DFT results

PET-MAD-S 1.6 (machine-learned potential) predicts that Ti2N2O (I4/mmm) (on the lattice of Zr2N2O) has a frequency of the lowest Γ-point optical mode (negative values denote imaginary frequencies) of 121.0 cm⁻¹. GGA-PBEsol gives LuInO2F2 (Pc) a mean high-frequency relative permittivity of 3.642 and a static refractive index n(0) averaged over directions of 1.909. GGA-PBEsol gives Ni6MoHf (No. 187) (remark: without LO-TO splitting) a highest-frequency Γ mode without LO–TO splitting of 267 cm⁻¹. AM05 gives La6As3P (No. 8) (uniaxial strain ε = +1.5% along [100]) a DOS within ~0.2 eV of E_F of 0.878 states/eV per atom. MS2 predicts that Sc2MgC (No. 166) has a formation enthalpy of -0.4 eV atom⁻¹. AM05 predicts that La2Y2O (No. 123) has a calculated VBM–CBM gap of 0.0 eV. r2SCAN-L gives Sc4PdNi2Cu (R-3m) a DOS within ~0.2 eV of E_F of 0.663 states/eV per atom. r²SCAN predicts that Al3Ga5N7As (No. 156) has a mean atomic volume of 12 A^3/atom. r²SCAN predicts that TaSnGe2 (No. 156) has a crystallographic density D_x of 7.798 g/cm³, an average nearest-neighbor distance ⟨d_NN⟩ of 2.618 angstrom, a lattice constant a of 4.323 angstrom, a lattice parameter c of 17.57 angstrom and an avg. NN distance at the Ta site (4 neighbors) of 2.618 angstrom. LAK gives Sc2AsSe (No. 166) a formation enthalpy of -1.6 eV atom⁻¹. r²SCAN gives zinc-blende beryllium sulfide (No. 216) a mean atomic volume of 14 A^3/atom. DFT-LDA gives AlLaSi (No. 187) (in the LaAlGe lattice) (remark: doubtful) a mean Fermi velocity ⟨v_F⟩ of 3.905 10⁵ m/s. GGA-PBEsol gives RhAsTe (No. 29) (remark: doubtful) a mean high-frequency relative permittivity of 24.84, a lattice thermal conductivity at room temperature, averaged over x, y and z of 18.46 W/m·K, a direction-averaged lattice contribution to the thermal conductivity at room temperature with every element isotopically pure of 19.18 W/m·K and a static refractive index n(0) averaged over directions of 4.984. r²SCAN predicts that Ga3BP3Sb (Amm2) (remark: without LO-TO splitting) has a highest-frequency Γ mode without LO–TO splitting of 606 cm⁻¹. GGA-PBEsol predicts that TlBa2RbI6 (No. 146) (remark: without LO-TO splitting) has a highest-frequency Γ mode without LO–TO splitting of 102 cm⁻¹. GGA-PBEsol gives tetragonal strontium hafnate (No. 140) (+2% (001) biaxial strain) a mean atomic volume of 14 A^3/atom. r²SCAN gives Hf3VC4 (I4/mmm) a crystallographic density D_x of 11.30 g/cm³, an average nearest-neighbor distance ⟨d_NN⟩ of 2.239 angstrom, a lattice constant a of 4.547 angstrom, a lattice parameter c of 9.023 angstrom and an avg. NN distance at the V site (6 neighbors) of 2.250 angstrom. HISS gives KBrCl2 (R-3m) (on the lattice of RbBrCl2) a calculated VBM–CBM gap of 4.4 eV. r2SCAN+rVV10 gives WVSe2Te2 (No. 187) a frequency of the lowest Γ-point optical mode (negative values denote imaginary frequencies) of 21.34 cm⁻¹. GGA-PBEsol predicts that ZnCu2CdO4 (No. 111) has a Poisson's ratio ν_H in the Hill approximation of 0.364, an aggregate compressional wave velocity V_P of 5.024 km/s, a shear sound speed (polycrystalline) of 2.323 km/s and a Debye temperature from elastic constants of 345.6 K. rVV10 gives GeSb4STe6 (No. 164) (remark: without LO-TO splitting) a highest-frequency Γ mode without LO–TO splitting of 197 cm⁻¹. MACE-MPA-0 (machine-learned potential) gives Ga4Al4P3As5 (Cm) a frequency of the lowest Γ-point optical mode (negative values denote imaginary frequencies) of 61.71 cm⁻¹. r²SCAN predicts that Bi2S3 (R-3c) has a frequency of the lowest Γ-point optical mode (negative values denote imaginary frequencies) of 38.87 cm⁻¹, a lattice thermal conductivity at room temperature, averaged over x, y and z of 1.166 W/m·K, a phonon thermal conductivity perpendicular to the c-axis at room temperature of 1.103 W/m·K, a κ_L,c(300 K) of 1.291 W/m·K and a direction-averaged lattice contribution to the thermal conductivity at room temperature with every element isotopically pure of 1.166 W/m·K. Measurements on Bi2S3 (Pnma) find a thermal conductivity of 0.87 W/(m K) (polycrystal, 295 K) and a thermal conductivity of 0.92 W/(m K) (polycrystal, 323 K, undoped, spark plasma sintered, total). HSE06+D3(BJ) gives silver tetrachloroaurate (No. 15) (+2% biaxial strain in (001), no Poisson relaxation) (remark: without LO-TO splitting) a highest-frequency Γ mode without LO–TO splitting of 362 cm⁻¹. LDA (VWN) predicts that BiLiNa2 (No. 194) (in the Na2LiSb lattice) (remark: doubtful: the gap is so narrow that the bands may be crossed or inverted) has a calculated minimum direct band gap of 0.080 eV. MEAM (force field) predicts that Pt2Mo (No. 71) (-1.6% (100) biaxial strain) has a frequency of the lowest Γ-point optical mode (negative values denote imaginary frequencies) of 90.88 cm⁻¹. GGA-PBEsol gives PdMoTi2 (No. 123) a bulk modulus B_0 of 180 GPa. SCAN0 predicts that Al2In2SbAs3 (No. 115) (uniaxial strain ε = -0.75% along [001]) has a calculated minimum direct band gap of 1.934 eV. r2SCAN+SOC predicts that AgK2SbO4 (No. 82) (-2% (001) biaxial strain) has a strain energy per atom of 2.914 meV atom⁻¹ and a half-trace of the in-plane stress tensor (compression negative) of -1.128 GPa. mBEEF predicts that AlInZr6 (No. 200) has a mean atomic volume of 22 A^3/atom. BEEF-vdW predicts that Mg2SiS4 (No. 227) has a calculated VBM–CBM gap of 1.4 eV. r2SCAN+D3(BJ) predicts that ZrAl2N2 (No. 12) has a lattice constant a of 5.148 angstrom, a length of lattice vector b of 2.977 angstrom, a lattice parameter c of 7.684 angstrom, a crystallographic density D_x of 5.011 g/cm³, an average nearest-neighbor distance ⟨d_NN⟩ of 2.028 angstrom and a Zr–neighbour distance averaged over the 6 closest atoms of 2.382 angstrom.